Simulation summary

ZrTaC₂ (P3m1) by HSEsol+SOC → density of states within about 0.4 eV of the Fermi level 0.212 states/eV per atom
MnNi5, (10-10) film, about 7 Å thick ({11-20} on the underlying hexagonal axes) by DFT (r2SCAN) → work function 4.12 eV
CuGeO₃ (copper germanate), isolated sheet by optPBE-vdW → electron affinity 6.23 eV
KZnP (P6̄m2) by hybrid DFT (HSE06) → volume 24.8 Å³/atom; vs experiment: KZnP (P63/mmc): volume = 24.48 Å³/atom (diffraction)
CoNi₂Cu₂Al₅ (P4mm) by hybrid DFT (HSE06) → density of states within about 0.2 eV of the Fermi level 0.198 states/eV per atom, largest spin moment on one atom 1.216 μB
Mg₂Cd₂TeS₃ (Cm) by MACE-MPA-0+D3(BJ) (machine-learned potential) → shear modulus (Hill average) 12.83 GPa, Young's modulus (Hill average) 35.46 GPa, highest zone-centre vibration of the computed cell 346.2 cm⁻¹, energy of mixing from MgCdTe2 and MgCdS2 in the Cm structure 48.01 meV/atom, Poisson's ratio (Hill average) 0.383, longitudinal speed of sound in a polycrystal 4.136 km/s
Ag₂Cu₅ (I4/mmm) by MACE-MPA-0 (machine-learned potential) → elastic constant C44 60.26 GPa, Poisson's ratio (Hill average) 0.372, longitudinal speed of sound in a polycrystal 4.064 km/s, transverse speed of sound in a polycrystal 1.835 km/s, elastic Debye temperature 257.0 K
Cu₃Si (tricopper silicide) (Pm3̄m), (111)-oriented surface, d_slab = 6.2 Å by HSE03 (remark: doubtful) → work function 4.81 eV
ZrCuSn (P-6m2) by DFT (r2SCAN) → calculated band gap 0.00 eV
Hf₅Ru₆Sn (Immm), (001)-oriented surface, d_slab = 20.4 Å by hybrid DFT (HSE06) → calculated band gap 0.00 eV
MnFeAl₂ (Fm3̄m), neutral point defect Fe_Al, 32-atom cell, μi = μi(pure element) by DFT (r2SCAN) → formation energy -0.13 eV
V₃Ru (Fm3̄m), neutral point defect Vac_V (next to 8 V), 32-atom supercell, Ru-rich conditions by MS0 (remark: doubtful: it includes the strain energy of another functional's geometry) → formation energy 1.98 eV
PbCdHg2Se4 (I-42m) by DFT-PBEsol → volume 31.1 Å³/atom
Pb₅STeSe₃ (Imm2) by hybrid DFT (HSE06) → density 7.964 g/cm³, mean distance to the nearest neighbour 3.034 Å, lattice constant a 4.376 Å, lattice constant b 6.219 Å, lattice constant c 21.95 Å, mean distance from Se to its 6 nearest neighbours 3.099 Å
MnPdS₂ (R3̄m), (112̄0)-oriented surface, d_slab = 9.3 Å by DFT-PBEsol → density of states within about 0.2 eV of the Fermi level 0.540 states/eV per atom, spin polarisation near the Fermi level -20.55 %, largest spin moment on one atom 2.318 μB
Hf3ZrCl8 (Cm) by optB88-vdW (remark: doubtful) → mean electron effective mass 0.63 m_e